DFT results

CoP (space group Pnma) | PBE+D3 | compression modulus 216 GPa
chalcopyrite CuGaTe2 (space group I-42d) | LAK | compression modulus 48 GPa [measured: bulk modulus = 44 GPa (chalcopyrite)]
rhodochrosite (MnCO₃) (space group #167) | AM05, Reuss's bound, as under hydrostatic pressure | compression modulus 97 GPa [measured: bulk modulus = 107 GPa (calcite structure, powder, 300 K, high-pressure energy-dispersive XRD)]
skutterudite IrAs₃ | r²SCAN, Reuss's bound at 300 K | compression modulus 140 GPa [measured: bulk modulus = 150 GPa (skutterudite)]
Ni | DFT (PBEsol) | compression modulus 231 GPa [measured: bulk modulus = 177 GPa (fcc)]
orthorhombic LaGaO3 (space group Pnma) | vdW-DF2 | compression modulus 134 GPa [measured: bulk modulus = 165 GPa (second-order Birch-Murnaghan fit to published V-P data)]
CaF₂ (space group #225) | RPBE | compression modulus 66 GPa [measured: bulk modulus = 84.5 GPa (adiabatic)]
zircon-type DyVO₄ | MS2 | compression modulus 143 GPa [measured: bulk modulus = 118 GPa (powder, high-pressure X-ray diffraction in boron nitride)]
TiN | BEEF-vdW | compression modulus 274 GPa [measured: bulk modulus = 318 GPa (rock-salt)]
LiF | revPBE | compression modulus 58 GPa [measured: bulk modulus = 66.5 GPa (powder, equation-of-state fit, energy-dispersive X-ray diffraction)]
rock-salt LiI | HSE06+D3 | compression modulus 26 GPa [measured: bulk modulus = 17 GPa (298 K)]
bismuthinite (Bi₂S₃) | r²SCANh | compression modulus 28 GPa [measured: bulk modulus = 36.6 GPa]
TiBe12 (space group I4/mmm) | optB88-vdW | compression modulus 127 GPa [measured: bulk modulus = 117 GPa (D2b)]
BaFeSi4O10 (space group P4/ncc) | PBE+D3 (remark: D3 may have made this false) | compression modulus 84 GPa [measured: bulk modulus = 62 GPa (gillespite I (tetragonal), single crystal, isothermal, static compression)]
RTP (RbTiO(PO₄)) | optB88-vdW | compression modulus 86 GPa
B1 PbTe | r²SCAN+rVV10, Reuss's bound at 300 K | compression modulus 42 GPa [measured: bulk modulus = 40.1 GPa]
galenobismutite (PbBi₂S₄) | DFT-LDA | compression modulus 61 GPa [measured: bulk modulus = 51 GPa (galenobismutite, single crystal, third-order Birch-Murnaghan fit to 20.9 GPa, X-ray diffraction under pressure)]
filled skutterudite PrFe₄P₁₂ | r²SCAN, Reuss's bound at 300 K | compression modulus 157 GPa
mullite-type BiMn₂O₅ | r²SCAN+U, Reuss's bound at 300 K | compression modulus 128 GPa [measured: bulk modulus = 138 GPa (synchrotron powder XRD in diamond anvil cell)]
cubic CsPbCl₃ | HSEsol | compression modulus 25 GPa [measured: bulk modulus = 20.5 GPa (cubic perovskite, 323 K, adiabatic, from single-crystal constants, pulse ultrasonic elastic constants)]
K₂Mg(CO₃)₂ (space group #166) | B3LYP, Reuss's bound, as under hydrostatic pressure | compression modulus 45 GPa [measured: bulk modulus = 57 GPa (single crystal, synchrotron single-crystal XRD in a diamond-anvil cell)]
α-Sn (space group Fd-3m), on the r2SCAN structure | RPA | compression modulus 47 GPa [measured: bulk modulus = 42.5 GPa (semiconducting form)]
rock-salt SmTe, 4f electrons treated as valence | r²SCAN0 | compression modulus 36 GPa [measured: bulk modulus = 40 GPa (298 K)]
Re₂P (space group #62) | r2SCAN meta-GGA | compression modulus 318 GPa [measured: bulk modulus = 304 GPa (powder)]
alpha-BiB3O6 (space group C2) | revPBE, Reuss's bound, as under hydrostatic pressure (remark: it relaxed far from the starting structure) | compression modulus 30 GPa [measured: bulk modulus = 38 GPa (high-pressure powder XRD)]
perovskite CaSnO₃ | B3LYP | compression modulus 157 GPa [measured: bulk modulus = 162.6 GPa (single crystal, single-crystal X-ray diffraction under pressure)]
ZnTe | revPBE+D3 | compression modulus 51 GPa [measured: bulk modulus = 51 GPa (zincblende)]
hexagonal CrH | PBE+D3 | compression modulus 267 GPa [measured: bulk modulus = 248 GPa (298 K, DAC XRD compression)]
orthorhombic Al₂W₃O₁₂ | B3LYP | compression modulus 75 GPa
titanite-type CaSi₂O₅ | RPBE, Reuss's bound, as under hydrostatic pressure | compression modulus 145 GPa [measured: bulk modulus = 178.2 GPa (single crystal, single-crystal X-ray diffraction to 5.9 GPa)]
Cu | revTPSS | compression modulus 175 GPa [measured: bulk modulus = 140 GPa (293 K, soft)]
cubic MnV₂O₄ | rVV10 | compression modulus 171 GPa